First-principles data

## FrRbCu2Te2 (francium rubidium copper telluride) (Cm, no. 8)
HSE06 hybrid DFT results
calculated widest band gap in the vicinity of the Fermi level: 1.210 eV
calculated E_LUMO − E_HOMO: 1.210 eV

## kyanite (Al2SiO5) (P-1, no. 2), In on the Al site (InAl) (site 2 of 4), 1 in 8
GW (G0W0 from HSE06) results
calculated widest band gap in the vicinity of the Fermi level: 8.241 eV
calculated E_LUMO − E_HOMO: 8.241 eV
expt.: undoped Al2SiO5 (kyanite, P-1): band gap 9.4 eV (300 K, normal-incidence specular reflectance)

## MgTe (F-43m)
DD-r²SCANH results
calculated widest band gap in the vicinity of the Fermi level: 4.101 eV
calculated E_LUMO − E_HOMO: 4.101 eV
expt.: band gap 3.4 eV (zincblende, direct, low temperature)

## α-Zn3P2
HSE06 hybrid DFT results
calculated widest band gap in the vicinity of the Fermi level: 1.198 eV
calculated E_LUMO − E_HOMO: 1.198 eV
expt.: band gap 1.5 eV (tetragonal, direct)

## chalcopyrite-type CuPN2
HSE06 hybrid DFT results
calculated widest band gap in the vicinity of the Fermi level: 3.359 eV
calculated E_LUMO − E_HOMO: 3.359 eV

## Lu2TiO5 (P21/m), neutral Ti interstitial, 32-atom cell
HSE06 hybrid DFT results
calculated widest band gap in the vicinity of the Fermi level: 2.331 eV
calculated E_LUMO − E_HOMO: 0.000 eV

## hexagonal GaN, Au on the Ga site (AuGa), 5.56% Au
GGA-PBEsol results
calculated widest band gap in the vicinity of the Fermi level: 0.788 eV
calculated E_LUMO − E_HOMO: 0.000 eV
expt.: undoped GaN (P63mc): band gap 3.39 eV (bulk)

## VP2O7 (P21)
r2SCAN meta-GGA results
calculated widest band gap in the vicinity of the Fermi level: 1.220 eV
calculated E_LUMO − E_HOMO: 0.605 eV

## Ag1 C1 N1 O1 (P2_1/m, no. 11)
CAM-B3LYP results
calculated widest band gap in the vicinity of the Fermi level: 7.588 eV
calculated E_LUMO − E_HOMO: 7.588 eV

## Cs-Rb-K-Bi compound Cs3RbK2Bi2 (P3m1, no. 156), Na on the Rb site (NaRb), 1 in 4
HSE06 hybrid DFT results
calculated widest band gap in the vicinity of the Fermi level: 0.408 eV
calculated E_LUMO − E_HOMO: 0.408 eV

## BeO (P42/mnm), Se substituting for Be, 12.5% Se
DSH results
calculated widest band gap in the vicinity of the Fermi level: 4.455 eV
calculated E_LUMO − E_HOMO: 4.455 eV
expt.: undoped BeO (P63mc): band gap 10.6 eV

## Ge9 Si2 Sn1 (Cm, no. 8)
r²SCAN0 results
calculated widest band gap in the vicinity of the Fermi level: 1.138 eV
calculated E_LUMO − E_HOMO: 1.138 eV

## Ba2 Cu1 Ge2 O7 (P-42_1m, no. 113), F on the O site (FO) (next to 2 Ge), 1 in 28
r2SCAN meta-GGA results
calculated widest band gap in the vicinity of the Fermi level: 1.154 eV
calculated E_LUMO − E_HOMO: 0.000 eV

## Hg6 S1 Se5 (Cm, no. 8), neutral Se vacancy (VSe) (site 4 of 5), 24-atom cell
HSE06 hybrid DFT results
calculated widest band gap in the vicinity of the Fermi level: 0.619 eV
calculated E_LUMO − E_HOMO: 0.619 eV

## Cd2 S1 Te1 (Pmn2_1, no. 31), neutral Cu at an interstitial site (Cu_i), 32-atom cell
HSE06 hybrid DFT results
calculated widest band gap in the vicinity of the Fermi level: 1.062 eV
calculated E_LUMO − E_HOMO: 0.000 eV

## SrBi2O4 (strontium bismuth oxide) (C2/m, no. 12), S on the O site (SO) (site 2 of 4), 12.5% S
rVV10 results
calculated widest band gap in the vicinity of the Fermi level: 2.214 eV
calculated E_LUMO − E_HOMO: 2.214 eV

## 1T-SnSe2
B3LYP results
calculated widest band gap in the vicinity of the Fermi level: 1.641 eV
calculated E_LUMO − E_HOMO: 1.641 eV
expt.: band gap 1.2 eV (300 K, optical absorption)

## GeSi13 (R3), neutral Cu interstitial, 28-atom cell
HSE06 hybrid DFT results
calculated widest band gap in the vicinity of the Fermi level: 0.894 eV
calculated E_LUMO − E_HOMO: 0.000 eV

## Ca2LaNbO6 (calcium lanthanum niobium oxide) (R3, no. 146), S on the O site (SO) (next to 2 Ca, 1 La and 1 Nb), 1 in 18
LC-ωPBE results
calculated widest band gap in the vicinity of the Fermi level: 9.511 eV
calculated E_LUMO − E_HOMO: 9.511 eV

## RbKAlF5 (rubidium potassium aluminum fluoride) (Pmmm, no. 47), H on the F site (HF) (2-fold site), 1 in 20
LC-ωPBE results
calculated widest band gap in the vicinity of the Fermi level: 12.34 eV
calculated E_LUMO − E_HOMO: 12.34 eV

## rocksalt SrO (Fm-3m, no. 225)
DD-PBE0 results
calculated widest band gap in the vicinity of the Fermi level: 5.549 eV
calculated E_LUMO − E_HOMO: 5.549 eV
expt.: band gap 5.8 eV

## sphalerite ZnSe, boron incorporated on the zinc sublattice, 1 in 16
HSE06 hybrid DFT results
calculated widest band gap in the vicinity of the Fermi level: 2.240 eV
calculated E_LUMO − E_HOMO: 0.000 eV
expt.: ZnSe (F-43m): band gap 2.7 eV (p-type)

## orthorhombic BeSiN2 (Pna21), Se substituting for N (site 2 of 2), 1 in 32
GGA-PBEsol results
remark: doubtful: the cell isn't fully relaxed
calculated widest band gap in the vicinity of the Fermi level: 3.209 eV
calculated E_LUMO − E_HOMO: 0.821 eV

## 4H-SiC, Rh on the Si site (RhSi) (site 2 of 2), 1 in 16
r2SCAN meta-GGA results
remark: doubtful
calculated widest band gap in the vicinity of the Fermi level: 0.783 eV
expt.: undoped SiC (4H, P63mc): band gap 3.27 eV (indirect)